Simulation summary

HfZrMo4O16 (C2), pressurized to 10 GPa; r2SCAN; electron effective mass 2.20 electron masses
YCuCoP2 (I-4m2); LDA; volume 13.5 Å³ per atom
MnAl3 (P42/mnm), ε_biax = +1.6% in the (001) plane; MN15-L; magnetic moment 0.25 μB per atom
Y3Ni3Zn2N2 (R-3m); PBEsol; volume 15.3 Å³ per atom
RaAgSCl (P4/nmm); PET-MAD-S 1.6 (machine-learned potential); lowest optical phonon at the zone centre (negative if imaginary) 19.36 cm⁻¹
SnGe3S4 (Pmmm); LDA (remark: doubtful: it includes the strain energy of another functional's geometry); formation energy -0.37 eV per atom
Li2MnSiSe4 (I-42m), ε_biax = +0.75% in the (001) plane; MS2; magnetic moment 0.62 μB per atom
VRhAu (I4mm); MACE-MPA-0 (machine-learned potential) (remark: without LO-TO splitting); highest zone-center phonon 201 cm⁻¹
Ca3Ga2O6 (R-3c); SevenNet-0+D3(BJ) (machine-learned potential); volume 13.7 Å³ per atom
Ba3Sc4O9 (R-3); PBEsol; theoretical smallest direct gap 3.661 eV
La2V2C3 (C2/m); RPA@r2SCAN; formation energy -0.34 eV per atom
In4SnSe8 (R3m), +1.5% uniaxial strain along [1-100]; HSE06; theoretical smallest direct gap 0.453 eV
Na2HgSnSe4 (I-42m); HSE06 (remark: doubtful); hole mass (harmonic mean over directions) 0.723 m_e
Sc3Ir2Cd3 (P-62m); HSE06; elastic constant C33 177.8 GPa; elastic constant C44 43.81 GPa; Poisson's ratio (Hill average) 0.310; longitudinal speed of sound in a polycrystal 4.261 km/s; transverse speed of sound in a polycrystal 2.235 km/s; elastic Debye temperature 276.3 K
Ni3Al3Si (R-3m); r2SCAN; elastic constant C33 313.2 GPa; elastic constant C44 78.42 GPa; Poisson's ratio (Hill average) 0.269; longitudinal speed of sound in a polycrystal 7.268 km/s; transverse speed of sound in a polycrystal 4.086 km/s; elastic Debye temperature 579.8 K
tetragonal SrZrO3 (I4/mcm), pressurized to 3 GPa; TASK; electron effective mass 0.69 electron masses
Au9CuAg2 (Cmmm), pressurized to 4 GPa; HSE06; volume 16.7 Å³ per atom
Fe3PtSb12 (R-3); PBE; formation energy -0.13 eV per atom
Fe5Pb (P-3m1), in the ferromagnetic phase; mBEEF; density of states within about 0.2 eV of the Fermi level 0.550 states/eV per atom; spin polarisation near the Fermi level -32.03 %; largest spin moment on one atom 2.831 μB
MoGe2 (P6222); PET-OMAD-S (machine-learned potential); elastic constant C44 107.8 GPa; Poisson's ratio (Hill average) 0.242; longitudinal speed of sound in a polycrystal 5.918 km/s; transverse speed of sound in a polycrystal 3.450 km/s; elastic Debye temperature 464.1 K
MgY2Ni4Si3 (P-4m2), ε_biax = +0.5% in the (110) plane; LDA; density of states within about 0.2 eV of the Fermi level 0.660 states/eV per atom
Ni7AuSn8 (P-3m1); PBEsol (remark: without LO-TO splitting); highest zone-center phonon 269 cm⁻¹
Cs2UO4 (I4/mmm), ε_biax = +1.5% in the (001) plane; optB88-vdW; energy relative to the unstrained cell 4.007 meV/atom; mean in-plane stress, positive in tension 2.159 GPa
V3W2Al (P4/mmm); HISS+SOC; density of states within about 0.2 eV of the Fermi level 0.524 states/eV per atom
CaInSn (P63/mmc); WC (remark: doubtful: it includes the strain energy of another functional's geometry); formation energy -0.46 eV per atom
CuAlBr4 (I-4); PBEsol; volume 28.8 Å³ per atom; vs experimental value: CuAlBr4 (P-42c): volume = 29.04 Å³/atom (293 K, diffraction)
C2H12Ga2N2 (P21/c), shear strain of +1.5% between the [001] and [010] directions; HSE06+D3; theoretical smallest direct gap 6.118 eV; energy relative to the unstrained cell -0.007 meV/atom; shear stress 0.124 GPa
Pu2O2Te (P-3m1); LDA; magnetic moment 2.00 μB per atom
Sr2Pt3LiBi4 (P-4m2); r2SCAN; formation energy -0.66 eV per atom
Mg3Zn2CdSe3Te3 (Cm); HSE06; theoretical smallest direct gap 2.252 eV
Ti3Mo4 (I4/mmm); PET-MAD-S 1.6 (machine-learned potential); volume 16.2 Å³ per atom
RuCo6 (C2/m), ε_biax = +0.5% in the (100) plane; PBEsol (remark: doubtful); magnetic moment 1.31 μB per atom